DFT results

| compound | space group | method | result | observed |
|---|---|---|---|---|
| Pd3Pb | Pm-3m | r²SCAN | volume 16.9 Å³ per atom | volume = 16.16 Å³/atom (diffraction) |
| KGaSnSe<sub>4</sub> | I222, no. 23 | r2SCAN0 | calculated band gap 3.74 eV | KGaSnSe4 (γ, cubic, Pa-3): band gap = 2.1 eV |